Crystal & Symmetry & System & Method & Remark & Result & lab value \\
\hline
TaTi4Al5 & P4/mmm & - & SevenNet-0 (machine-learned potential) & - & elastic tensor component C$_{44}$ 45.35 GPa; Poisson's ratio (Voigt–Reuss–Hill average) 0.400; longitudinal wave speed c$_{L}$ in a polycrystal 5.650 km s⁻¹; shear sound speed (polycrystalline) 2.307 km s⁻¹; elastic-constant Debye temperature T$_{D}$ 306.3 K & - \\
Cd$_{2}$Sn$_{2}$As$_{2}$BiSb & C2, #5 & +1.2% uniaxial strain along [100] & DFT (r2SCAN) & - & E(ε) − E(0) 0.661 meV/atom; axial stress under uniaxial loading (tensile positive) 0.553 GPa & - \\
NaAgHgGeSSe$_{3}$ & P1, #1 & +2% biaxial strain in the (010) plane, other dimensions held & hybrid DFT (HSE06) & - & average nearest-neighbor distance 2.457 Å; distance from sulfur to the closest atom in its first coordination shell 2.238 Å; distance from S to its farthest first-shell neighbor 2.736 Å & - \\
triclinic AgGaGeSeS3 & P1 & - & r2SCAN+D3(BJ)-ATM & doubtful & direction-averaged hole mass m$_{h}$ (harmonic mean) 1.723 m₀ & - \\
Ni$_{2}$AuIn$_{2}$ & P3m1, #156 & - & DFT-PBEsol & - & density of states within about 0.2 eV of the Fermi energy 0.519 states/eV per atom; isotropic shear modulus μ (Hill approximation) 43.60 GPa; Young's modulus E in the Hill approximation 117.5 GPa; elastic tensor component C$_{11}$ 186.0 GPa; elastic tensor component C$_{12}$ 113.1 GPa; elastic tensor component C$_{13}$ 73.95 GPa & - \\
Mg$_{3}$Cu$_{2}$In & P4/mmm, #123 & +1.5% biaxial strain in the (001) plane, other dimensions held & PBEsol+SOC & - & density of states within about 0.2 eV of the Fermi energy 0.304 states/eV per atom & - \\
Zn3Se2S & Cmc21 & - & PET-MAD-S 1.6 (machine-learned potential) & - & volume per atom 21.7 Å3/atom & - \\
NbSe$_{2}$IBr & P$\bar{1}$, #2 & - & rVV10 & - & bulk modulus B$_{0}$ 27 GPa & - \\
Sr$_{3}$SSe$_{2}$ & P$\bar{3}$m1, #164 & at 0.5 GPa & r2SCAN+D3(BJ) & - & volume per atom 28.9 Å3/atom & - \\
Zr$_{2}$CN & P4mm, #99 & - & DFT (LDA) & - & density of states within about 0.4 eV of the Fermi energy 0.263 states/eV per atom & - \\
delafossite AgAlO2 & R-3m & +0.75% biaxial strain in the (10-10) plane & mTASK & - & calculated minimum vertical band gap 3.913 eV & - \\
AgGaC$_{4}$N$_{4}$ & P$\bar{4}$3m, #215 & - & hybrid DFT (HSE06) & - & calculated energy band gap 5.75 eV & - \\
SrCaWMoO8 & I-4 & - & hybrid DFT (HSE06) & - & ΔE$_{f}$ -2.61 eV per atom & - \\
BaCaLa$_{2}$Au & P4/mmm, #123 & - & optB88-vdW & without LO-TO splitting & ω$_{max}$(Γ) 234 cm^-1 & - \\
Ba2Y2LiAg3 & I4mm & -1% uniaxial strain along [001] & DFT (LDA) & - & density of states within about 0.2 eV of the Fermi energy 0.825 states/eV per atom; E(ε) − E(0) 0.345 meV/atom; axial stress under uniaxial loading (tensile positive) -0.484 GPa & - \\
AgIrS$_{2}$ & R3m, #160 & on the lattice of KIrS2 & hybrid DFT (HSE06) & - & calculated minimum vertical band gap 1.306 eV & - \\
Ca$_{2}$Au$_{3}$Ga & Pmm2, #25 & on the lattice of Ba2Au3Ga & hybrid DFT (HSE06) & - & frequency of the lowest Γ-point optical mode (negative values denote imaginary frequencies) 24.37 cm^-1 & - \\
Ca$_{2}$CdO$_{3}$ & P$\bar{3}$m1, #164 & - & optB88-vdW & - & ΔE$_{f}$ -2.77 eV per atom & - \\
Ba2CuAu & P63/mmc & +1.5% uniaxial strain along [1-100], other dimensions held & DFT (r2SCAN) & - & average nearest-neighbor distance 3.023 Å; distance from gold to the closest atom in its first coordination shell 2.681 Å; distance from Au to its farthest first-shell neighbor 2.698 Å & - \\
TiMoSe$_{3}$Te & P3m1, #156 & - & r2SCAN+rVV10 & - & lattice constant a 3.456 Å; length of lattice vector c 13.10 Å; calculated density 6.230 g/cm³; average nearest-neighbor distance 2.581 Å & - \\
Sc$_{4}$PS$_{4}$ & I4/m, #87 & - & TM & - & volume per atom 19.6 Å3/atom & - \\
Hf3TiN4 & Cmmm & - & DFT-PBEsol & - & bulk resistivity at room temperature 16.3 micro-ohm cm & - \\
In2SbTe & P4/mmm & - & TM & - & density of states within about 0.2 eV of the Fermi energy 0.337 states/eV per atom; average band velocity magnitude at E$_{F}$ 9.830 10⁵ m/s & - \\
Zr$_{3}$MnO & Pm$\bar{3}$m, #221 & -2% uniaxial strain along [110] & DFT (r2SCAN) & without LO-TO splitting & ω$_{max}$(Γ) 535 cm^-1 & - \\
HfRuNiSi$_{2}$ & I$\bar{4}$m2, #119 & - & r2SCAN+rVV10 & - & density of states within about 0.2 eV of the Fermi energy 0.414 states/eV per atom & - \\
Mg$_{3}$Zn$_{4}$O$_{7}$ & R3m, #160 & +3% biaxial strain in the (0001) plane & rigid-ion Morse (force field) & - & volume per atom 12.2 Å3/atom & - \\
tellurobismuthite (bismuth telluride) & - & -1.2% uniaxial strain along [1-100] & HSE06+D3 & - & volume per atom 34.5 Å3/atom & unstrained Bi2Te3 (R-3m): volume = 33.87 Å³/atom (diffraction) \\
GaSiO$_{3}$ & P$\bar{3}$1m, #162 & - & PBEsol+D3(BJ) & doubtful: it includes the strain energy of another functional's geometry & ΔE$_{f}$ -2.39 eV per atom & - \\
CaZn3In & I4mm & on the lattice of BaZn3In & DFT (r2SCAN) & without LO-TO splitting & ω$_{max}$(Γ) 146 cm^-1 & - \\
Ti$_{4}$Co$_{3}$Cu & Pmmm, #47 & - & DFT (r2SCAN) & doubtful; without LO-TO splitting & ω$_{max}$(Γ) 295 cm^-1 & - \\
CoPt$_{2}$Ni & P4/mmm, #123 & - & DFT (r2SCAN) & - & density of states within about 0.2 eV of the Fermi energy 0.752 states/eV per atom; average band velocity magnitude at E$_{F}$ 4.090 10⁵ m/s; spin polarization near the Fermi level -58.91 %; max. atomic spin moment m$_{s}$ 2.220 μB & - \\
BaAu3Ag2 & P6/mmm & - & vdW-DF2 & - & calculated energy band gap 0.00 eV & - \\